Simulation summary

BaFeIrAs2 (#119) / DFT (r2SCAN) / B_0 77 GPa
RbAg3Sb2(100) surface (#12) / DFT (r2SCAN) / surface energy γ 0.44 J m-2
NdSb3Se6 (#11) / hybrid DFT (HSE06) (remark: 4f levels left out) / calculated band-gap energy 1.09 eV
monoclinic iron germanide / DFT (r2SCAN) / net spin moment 1.14 μB/atom [experimental value: FeGe (B20, P213): saturation moment per atom = 0.5 μB (bulk, field-saturated helimagnet)]
Cs12Hg11CdSb12Se36(110) surface (#8) / DFT (r2SCAN) (remark: perhaps lowered by a distortion) / surface energy γ 0.20 J m-2
PbBiS2F (#129) / r2SCAN+rVV10 / net spin moment 0.00 μB/atom
anti-K2NiF4-type Ba4Bi2O / r2SCAN+rVV10 / cell volume per atom 36.9 Å^3/atom
CoAsP(100) surface (#14) / DFT (r2SCAN) / adsorption energy of intact NH3 (r²SCAN) -0.83 eV
ytterbium(II) chloride(011) surface (#61) / DFT (r2SCAN) / surface energy γ 0.42 J m-2
Bi12NiIn3O28(103) surface (#1) / DFT (r2SCAN) / surface energy γ 0.69 J m-2
Bi3SbSe6 (#160) / HSE06+D3 / ΔH_f -0.38 eV atom⁻¹
AgZn2InS4 (#121), neutral zinc vacancy (V_Zn), Zn-rich growth conditions / DFT (r2SCAN) / defect formation enthalpy ΔH_f 3.98 eV
indium gallium zinc oxide (#10) / hybrid DFT (HSE06) / cell volume per atom 11.7 Å^3/atom
Ag2ZnGeTe3Se (Cm) / r2SCAN+rVV10 / net spin moment 0.00 μB/atom
BiScO4 (#13) / r2SCAN for the defects, against the other code's G0W0 band edges / Fermi-level limit for hole doping measured upward from the one-shot GW valence band top 1.75 eV / n-type pinning energy below the G0W0 conduction band minimum 0.02 eV
LaAg(CO3)2 (Pmc21) / r2SCAN+rVV10 / ΔH_f -1.99 eV atom⁻¹
La4Ti3O12 (#148), interstitial nitrogen atom (N_i) / r2SCAN, against HSE06's band edges / donor transition level below the conduction band minimum 2.34 eV / acceptor transition level relative to the valence band maximum 2.24 eV / deepest defect energy level (above the VBM or below the CBM, whichever is closer) 2.24 eV
Pr(CN2)F(010) surface (#63), atoms: as cut / r2SCAN+rVV10 (remark: 4f levels left out) / ionization potential (semilocal DFT) 7.77 eV / depth of the conduction band minimum below the vacuum level in semilocal DFT 4.58 eV
Cu2NiSiO5 (#12) / r2SCAN+U / ΔH_f -1.65 eV atom⁻¹
kesterite Ag2ZnSnTe4 / the study of doping limits (r2SCAN, against HSE06's band edges) / p-type Fermi level limit above E_v -0.10 eV / n-type doping limit below the CBM 0.15 eV
Ba3Pd2Cu (Pnma) / r2SCAN+rVV10 / density ρ 6.26 g cm⁻³ / ΔE vs. competing phases 27 meV/atom / crystal binding energy relative to isolated atoms 3.66 eV atom⁻¹ / density of states at the Fermi level 0.66 per eV per atom
Ti4Cd2O (#12) / DFT (r2SCAN) / net spin moment 0.00 μB/atom
Ag16Al15SbTe8Se24 (P1) / HSEsol / cell volume per atom 25.6 Å^3/atom
Ca4HfN4 (#2), neutral nitrogen vacancy (V_N), N-rich growth conditions / DFT (r2SCAN) / defect formation enthalpy ΔH_f 2.98 eV
Tm5Ir4Si10 (#127) / DFT (r2SCAN) / density ρ 9.54 g cm⁻³ / ΔE vs. competing phases 6 meV/atom / density of states at the Fermi level 0.34 per eV per atom
In2AsS (#123) / r2SCAN+rVV10 / ΔH_f -0.46 eV atom⁻¹
InAlP2 (P-4m2) / hybrid DFT (HSE06) / calculated E_g^dir 2.48 eV / density ρ 3.69 g cm⁻³ / ΔE vs. competing phases 16 meV/atom [experimental value: Al0.5In0.5P (alloy, F-43m): smallest direct gap = 2.69 eV (film, 5 K)]
BaLaCuSe3 (Pnma), (101) surface / r2SCAN+rVV10 / valence band maximum below the vacuum level 4.83 eV
Sc4Nb4(TeO4)(PO4)8(SO4)3 (#1) / r2SCANh / ΔH_f -2.51 eV atom⁻¹
Cd4OS3(110) surface (#31) / DFT (r2SCAN) / valence band maximum below the vacuum level 6.54 eV
Nb2Te2Se (#12) / DFT (r2SCAN) / cell volume per atom 23.6 Å^3/atom
Ba24YSc23O60 (#6) / DFT (r2SCAN) / calculated band-gap energy 3.14 eV